First-principles data

Formula; Symmetry; System; Theory; Remark; Result; measured
ordered FeSn0.5Si1.5; I4mm; -; r²SCAN; -; "density of states within about 0.4 eV of the Fermi level 0.428 states/eV per atom; spin polarisation near the Fermi level -5.58 %; highest zone-centre vibration of the computed cell 468.2 cm⁻¹; largest spin moment on one atom 1.234 μB; energy of mixing from FeSi2 and FeSn2 in the P4/mmm structure 149.5 meV/atom"; -
Mn10PbSi; C2/m; -; BLYP; doubtful: it includes the strain energy of another functional's geometry; formation energy 0.4 eV/atom; -
Sc2PbTiO6; R3; +2.4% biaxial strain in the (0001) plane; MACE-MPA-0 (machine-learned potential); -; "energy relative to the unstrained cell 12.69 meV/atom; mean in-plane stress, positive in tension 6.479 GPa"; -
K2GaH5; P4/mmm; -; vdW-DF3-opt1; -; "hole mass (harmonic mean over directions) 0.668 m_e; shear modulus (Hill average) 16.16 GPa; Young's modulus (Hill average) 39.22 GPa; elastic constant C11 45.88 GPa; elastic constant C12 1.03 GPa"; -
ordered TlI0.75Cl0.25; Cm; -; HSE06; doubtful: it includes the strain energy of another functional's geometry; energy of mixing from TlI and TlCl in the Cmcm structure 11.13 meV/atom; -
ordered MgAuAl0.75Ga0.25; P-43m; -; AM05; -; volume 20 Å³/atom; -
ordered Mg0.5Hg0.5Se; P-4m2; (001) plane strained biaxially by +2.4%; r²SCAN; without LO-TO splitting; highest zone-center phonon 277 cm-1; -
TiReSn2S8; C2/m; -; HSEsol+SOC; -; calculated band gap 0.0 eV; -
Rb2TlSbO4; Imm2; -; MACE-MPA-0 (machine-learned potential); without LO-TO splitting; highest zone-center phonon 706 cm-1; -
MgBe2P2; P-3m1; -; WC; -; calculated smallest direct gap 2.678 eV; -
ordered Sc0.5In0.5N; P-4m2; +1.5% [001] uniaxial strain, lateral dimensions fixed; sX-LDA; -; calculated smallest direct gap 2.365 eV; -
Zn2SSe; R3m; +1% biaxial strain in the (0001) plane; r²SCAN; -; volume 21 Å³/atom; -
Ir2AlGa; Fm-3m; -; rSCAN; -; "density of states within about 0.2 eV of the Fermi level 0.394 states/eV per atom; mean Fermi velocity 3.703 10⁵ m/s"; -
ZrZnGa2; P4/mmm; -; SevenNet-l3i5 (machine-learned potential); -; "elastic constant C44 22.88 GPa; Poisson's ratio (Hill average) 0.388; longitudinal speed of sound in a polycrystal 4.280 km/s; transverse speed of sound in a polycrystal 1.834 km/s; elastic Debye temperature 240.0 K"; -
Zn3Al; C2/m; -; r²SCAN; without LO-TO splitting; highest zone-center phonon 288 cm-1; -
CsBaCl3; P4/mbm; -; BEEF-vdW; -; highest zone-centre vibration of the computed cell 210.6 cm⁻¹; -
Ca2AsP3N8; P1; -; GGA-PBEsol; -; electron effective mass 0.98 m_e; -
ordered Cs0.5Rb0.5NaCdO2; Cm; -; GGA-PBEsol; -; electron effective mass 0.28 m_e; -
Mg6ZnAl; Pm-3; -; r²SCAN; doubtful; density of states within about 0.2 eV of the Fermi level 0.301 states/eV per atom; -
In6N3PAs2; P31m; at p = 4 GPa; r²SCAN; -; volume 20 Å³/atom; -
Nb2W5; R-3m; -; HSE06; -; lowest optical phonon at the zone centre (negative if imaginary) 145.0 cm⁻¹; -
BaSr3Au2O4I2; Cm; -; GGA-PBEsol; -; bulk modulus 47 GPa; -
BaNi3Li2; P6/mmm; -; rev-vdW-DF2; -; formation energy 0.0 eV/atom; -
LuZrTaO6; P42nm; -; GGA-PBEsol; -; static dielectric constant 34; -
Sn3SeS5; P3m1; -; r2SCAN+D3(BJ); -; "lattice constant a 3.687 Å; lattice constant c 18.00 Å; density 4.666 g/cm³; mean distance to the nearest neighbour 2.588 Å; shortest distance from Se to its first shell of neighbours 2.670 Å; longest distance from Se to its first shell of neighbours 2.670 Å"; -
FrRbSe4; C2/m; -; HSE06; doubtful: it relaxed to a cell whose proportions differ from the given one's by over 8%; formation energy -0.6 eV/atom; -
B2AsSb; P-4m2; -; DSH; -; calculated smallest direct gap 1.413 eV; -
zincblende copper(I) bromide; -; -; PBEsol+SOC; without LO-TO splitting; highest zone-center phonon 144 cm-1; highest zone-centre phonon = 138 cm⁻¹ (single crystal, 80 K, Raman)
Cs3AgO; P63/mmc; -; r²SCAN; -; "mean electronic relative permittivity 4.747; long-wavelength refractive index (mean over directions) 2.179"; -
InSbSe2; R-3m; -; PET-OMat-S (machine-learned potential); -; "elastic constant C44 27.72 GPa; Poisson's ratio (Hill average) 0.327; longitudinal speed of sound in a polycrystal 3.376 km/s; transverse speed of sound in a polycrystal 1.711 km/s; elastic Debye temperature 187.8 K"; -
LaCoP; I41md; +1.6% biaxial strain parallel to (001), zero out-of-plane strain; BEEF-vdW; -; "density of states within about 0.2 eV of the Fermi level 1.054 states/eV per atom; energy relative to the unstrained cell 6.994 meV/atom; mean in-plane stress, positive in tension 3.612 GPa"; -
TaC; Cmcm; -; HSE06; -; "density of states within about 0.2 eV of the Fermi level 0.215 states/eV per atom; mean Fermi velocity 8.910 10⁵ m/s"; -